Computed values

* cerium hafnium oxide (Ce₂HfO₆) [No. 71], uniaxial strain ∥ [100]: +2%: PET-OMat-S (machine-learned potential) strain-induced change in total energy 2.500 meV per atom, stress along the uniaxial loading direction (positive for tension) 3.178 GPa
* α-quartz silica, uniaxial strain ∥ [0001]: -2%: DFT (PBEsol) lowest zone-center optical phonon frequency (negative if imaginary) 125.4 cm⁻¹, ε∞ (isotropic average) 2.499, directionally averaged long-wavelength refractive index 1.581, double refraction (ne − no) 0.003 [experiment: unstrained SiO2 (quartz, P3121): refractive index 1.553 (at 589.3 nm, 293 K), size of the birefringence 0.009 (approximate value); unstrained SiO2 (α-quartz, P3121): electronic permittivity 2.4]
* ordered Zr₀.₅Ti₀.₅O₂ [No. 31], [100] axis strained by +3%, remaining dimensions unchanged: DFT (PBE) calculated Eg^dir 3.233 eV [experiment: unstrained Zr0.5Ti0.5O2 (alloy, Pbcn): band gap 3.65 eV (diffuse reflectance at room temperature)]
* RbKCl2 [P4/mmm]: PBE0 calculated Eg^dir 7.008 eV
* ordered Ge₀.₅Si₂.₅N₄ [No. 166], P = 6 GPa: HSE06@PBE calculated VBM–CBM gap 3.74 eV
* rock-salt ZrN [Fm-3m]: BLYP average volume per atom 12.6 A^3/atom [experiment: volume 11.99 Å³/atom (diffraction)]
* K2PtC2 [P-3m1]: DFT-LDA average volume per atom 22.0 A^3/atom
* PbAs₂O₆ [No. 162]: DFT (PBEsol) calculated VBM–CBM gap 1.92 eV
* rock-salt CdTe [Fm-3m], +1% biaxial strain in the (001) plane: DFT (r2SCAN) (remark: doubtful) DOS at the Fermi level 0.403 states/eV per atom
* lead tin oxide (PbSn₂O₃) [No. 129]: DFT-LDA average volume per atom 17.8 A^3/atom
* bismuth antimonide (Bi₃Sb) [No. 8], uniaxial strain ∥ [100]: +0.75%: WC (remark: doubtful) DOS near EF (about ±0.2 eV) 0.098 states/eV per atom
* CdGa₂O₄ (cadmium gallate) [No. 82]: AM05 Voigt–Reuss–Hill shear modulus 24.57 GPa, VRH Young's modulus 65.87 GPa, elastic modulus C11 108.9 GPa, elastic modulus C12 74.58 GPa, elastic modulus C13 61.65 GPa
* ordered Sc₀.₈₇₅Al₀.₁₂₅N [No. 12], uniaxial strain ∥ [100]: -2.4%: SevenNet-0 (machine-learned potential) average volume per atom 11.0 A^3/atom
* MgZnO2 [P3m1], +1.5% uniaxial strain along [0001]: DFT (PBEsol) lowest zone-center optical phonon frequency (negative if imaginary) 129.1 cm⁻¹, ε∞ (isotropic average) 3.807
* Sc5In2N7 [I4/mmm], +1.5% uniaxial strain along [001], other dimensions held: DFT (PBE) calculated VBM–CBM gap 0.28 eV
* LiAlTi2O6 [P4/mmm]: DFT (PBE) average volume per atom 11.1 A^3/atom
* MoW₂S₄Se₂ [No. 156], uniaxial strain ∥ [0001]: -2%: PBE+D3(BJ) lattice parameter a 3.202 angstrom, c lattice constant 18.05 angstrom, crystal density 7.771 g cm⁻³, mean nearest-neighbor separation 2.434 angstrom, shortest Se–neighbor distance in the first coordination shell 2.525 angstrom, longest Se bond length in the first coordination shell 2.527 angstrom
* GaN (gallium nitride) [No. 187]: DFT-LDA calculated Eg^dir 1.865 eV [experiment: GaN (hexagonal, P63mc): band gap 3.5 eV (0 K)]
* Pt3Cd [Pm-3m]: DFT (PBE) K0 190 GPa
* lanthanum silver zinc antimonide (La₂AgZnSb₄) [No. 115]: DFT-LDA DOS near EF (about ±0.2 eV) 0.196 states/eV per atom
* ordered Hf₀.₅Zr₀.₅GeO₄ [No. 25]: SevenNet-l3i5 (machine-learned potential) (remark: without LO-TO splitting) highest optical phonon frequency at Γ 702 cm⁻¹
* In₆SbAs₅ [No. 156]: MACE-MPA-0 (machine-learned potential) (remark: without LO-TO splitting) highest optical phonon frequency at Γ 209 cm⁻¹
* barium tin titanium oxide (BaSnTi₂O₆) [No. 38]: SevenNet-0 (machine-learned potential) formation energy per atom -2.73 eV atom⁻¹
* ordered W₀.₅Mo₀.₅ [No. 166]: DFT-LDA DOS near EF (about ±0.2 eV) 0.784 states/eV per atom, mean carrier speed at the Fermi energy 6.907 10⁵ m/s, total energy with respect to the Cmmm structure 405.5 meV per atom